Q: What does r²SCAN+rVV10 give for SnPtSe₄ [C2/m]?
A: The volume is 24 Å³/atom.

Q: What does DFT-PBEsol give for Pu [Fddd] (ε_biax = +1.2% in the (010) plane)?
A: The volume is 17 Å³/atom.
Measurements on unstrained Pu (P21/m) find a volume of 20.04 Å³/atom (diffraction).